Computed values

At the r2SCAN level, TaNbPd6 in P21/m (under 8 GPa pressure) shows a maximum first-shell bond length around tantalum of 2.794 angstrom and a dilatation ΔV/V of -3.274 %.
According to LAK, BaPb2Ta2O8 in R3m has an electron effective mass of 1.03 m₀.
At the MVS level, RuPt2Ni2Ga5 in P4mm (under 4 GPa pressure) shows a calculated energy band gap of 0.00 eV.
At the HSE06 level, Y2ZnIn in Amm2 (remark: doubtful: it includes the strain energy of another functional's geometry) shows a ΔE (vs. P4/mmm phase) of 50.32 meV/atom.
According to OFR2, HfTa2NbC3 in R3m has a density of states N(E) averaged over approximately E_F ± 0.2 eV of 0.667 states/eV per atom.
According to MACE-MPA-0 (machine-learned potential), CrTi2NbN4 in R3m has a frequency of the lowest Γ-point optical mode (negative values denote imaginary frequencies) of 109.3 cm^-1.
At the r2SCAN level, SnSb in Pmna shows a calculated energy band gap of 0.00 eV. Experimentally, SnSb (alloy, R-3m) has a band gap of 0 eV (metallic, no gap).
According to PBEsol, AuAg4CuSn4 in Pm has a smallest first-neighbour distance of silver of 2.680 angstrom and a maximum first-shell bond length around silver of 3.497 angstrom.